We ran AM05 on tetragonal Ni<sub>4</sub>Pt<sub>4</sub>Mo (I4/mmm) and found that its DOS within ~0.2 eV of E<sub>F</sub> is 1.274 states/eV per atom.
When UFeS3 (Cmcm) (+0.8% uniaxial strain along [001]) is calculated with PBEsol, the DOS within ~0.2 eV of E<sub>F</sub> is 1.349 states/eV per atom, the spin polarisation near the Fermi level is 87.70 %, the largest atomic spin magnetic moment is 1.635 μB, the strain-induced change in total energy is 0.435 meV atom⁻¹ and the longitudinal stress in uniaxial tension (+) or compression (−) is 0.924 GPa.
We ran HSEsol on Sr2Mn4Si3Ge (Amm2) (at 8 GPa) and found that its DOS within ~0.2 eV of E<sub>F</sub> is 0.394 states/eV per atom, its spin polarisation near the Fermi level is 5.00 % and its largest atomic spin magnetic moment is 3.403 μB.
When HfGe2 (Cmcm) (+2% uniaxial strain along [001]) is calculated with r2SCAN, the DOS within ~0.2 eV of E<sub>F</sub> is 0.272 states/eV per atom, the strain-induced change in total energy is 4.101 meV atom⁻¹ and the longitudinal stress in uniaxial tension (+) or compression (−) is 3.608 GPa.
When tetragonal Sn<sub>4</sub>CoFe (I422) is calculated with r2SCAN, the DOS within ~0.2 eV of E<sub>F</sub> is 0.514 states/eV per atom, the spin polarisation near the Fermi level is -12.49 % and the largest atomic spin magnetic moment is 2.406 μB.
When NbW8 (I4/mmm) is calculated with r2SCAN, the DOS within ~0.2 eV of E<sub>F</sub> is 0.369 states/eV per atom.
We ran r2SCAN on triclinic NiMo<sub>2</sub>W<sub>2</sub> (P1) (-0.75% biaxial strain in the (001) plane) and found that its DOS within ~0.2 eV of E<sub>F</sub> is 0.964 states/eV per atom, its strain-induced change in total energy is 1.720 meV atom⁻¹ and its average in-plane stress (σ<sub>xx</sub> + σ<sub>yy</sub>)/2 (tensile > 0) is -2.164 GPa.
When monoclinic Ru<sub>2</sub>CaS<sub>5</sub>O (Cm) (+2% uniaxial strain along [100], other dimensions held) is calculated with r2SCAN, the DOS within ~0.2 eV of E<sub>F</sub> is 0.400 states/eV per atom, the strain-induced change in total energy is 3.142 meV atom⁻¹ and the longitudinal stress in uniaxial tension (+) or compression (−) is 3.133 GPa.
We ran PBEsol on rhombohedral ZnAg<sub>2</sub>IrSc<sub>4</sub> (R-3m) (at 4 GPa) and found that its DOS within ~0.2 eV of E<sub>F</sub> is 0.706 states/eV per atom.
We ran PBEsol on orthorhombic PdAg<sub>2</sub>Ba (Cmcm) (-0.8% biaxial strain in the (100) plane) and found that its DOS within ~0.2 eV of E<sub>F</sub> is 0.380 states/eV per atom, its strain-induced change in total energy is 0.657 meV atom⁻¹ and its average in-plane stress (σ<sub>xx</sub> + σ<sub>yy</sub>)/2 (tensile > 0) is -0.409 GPa.
We ran r2SCAN on B19 PtV (+2.4% uniaxial strain along [100]) (remark: doubtful: the average over energy may be far from the value at the Fermi level itself, and can even change the other way) and found that its DOS within ~0.2 eV of E<sub>F</sub> is 0.986 states/eV per atom.
When Hf3Zr3PtCu (R3) is calculated with HSE06, the DOS within ~0.2 eV of E<sub>F</sub> is 0.729 states/eV per atom.
We ran HSE06 on orthorhombic Co<sub>2</sub>CrMgB<sub>4</sub> (Pmmm) and found that its DOS within ~0.2 eV of E<sub>F</sub> is 0.262 states/eV per atom.
When tetragonal PtPd<sub>4</sub>Mg<sub>5</sub> (P4/mmm) (+3.38% shear strain between [100] and [001]) is calculated with HSE06 (remark: doubtful), the DOS within ~0.2 eV of E<sub>F</sub> is 0.229 states/eV per atom.
When CeNi (Cmcm) (+1% uniaxial strain along [010]) is calculated with WC, the DOS within ~0.2 eV of E<sub>F</sub> is 2.521 states/eV per atom and the ⟨v<sub>F</sub>⟩ is 1.385 10⁵ m/s.
When ε-Ni<sub>3</sub>N is calculated with r²SCAN+rVV10, the DOS within ~0.2 eV of E<sub>F</sub> is 0.570 states/eV per atom.
We ran r2SCAN on rhombohedral MoMn<sub>2</sub>N (R3m) and found that its DOS within ~0.2 eV of E<sub>F</sub> is 0.766 states/eV per atom, its ⟨v<sub>F</sub>⟩ is 2.655 10⁵ m/s, its spin polarisation near the Fermi level is -15.59 % and its largest atomic spin magnetic moment is 2.719 μB.
Measurements on unstrained Co0.75Mn0.25 (alloy, Fm-3m) find an ordered moment of 0.6 μB (for Co, average moment). When hexagonal Co<sub>3</sub>Mn (P6<sub>3</sub>/mmc) (+2% biaxial strain in the (0001) plane) is calculated with r2SCAN, the DOS within ~0.2 eV of E<sub>F</sub> is 0.964 states/eV per atom, the spin polarisation near the Fermi level is -70.27 % and the largest atomic spin magnetic moment is 3.547 μB.
When HfZr3Ni2Ge2Si2 (Cm) is calculated with r²SCAN+rVV10, the DOS within ~0.2 eV of E<sub>F</sub> is 0.544 states/eV per atom.
We ran r2SCAN on BaCaN4 (C2) (+1.5% shear strain between [001] and [010]) and found that its DOS within ~0.2 eV of E<sub>F</sub> is 0.443 states/eV per atom, its strain-induced change in total energy is 0.407 meV atom⁻¹ and its shear stress component is 0.549 GPa.
We ran TM on tetragonal Mn<sub>3</sub>Ta<sub>5</sub> (P4/mmm) (+2.25% uniaxial strain along [001]) and found that its DOS within ~0.2 eV of E<sub>F</sub> is 0.349 states/eV per atom.
We ran rev-vdW-DF2 on 1T-PtSe2 (P-3m1) (-0.5% uniaxial strain along [11-20]) and found that its DOS within ~0.2 eV of E<sub>F</sub> is 0.279 states/eV per atom, its ⟨v<sub>F</sub>⟩ is 4.232 10⁵ m/s, its strain-induced change in total energy is 0.198 meV atom⁻¹ and its longitudinal stress in uniaxial tension (+) or compression (−) is -0.602 GPa.
When Zn3GeS2Se2 (Cmmm) is calculated with HSE06, the DOS within ~0.2 eV of E<sub>F</sub> is 0.073 states/eV per atom.
When orthorhombic NbV (Pmm2) is calculated with r2SCAN, the DOS within ~0.2 eV of E<sub>F</sub> is 1.529 states/eV per atom.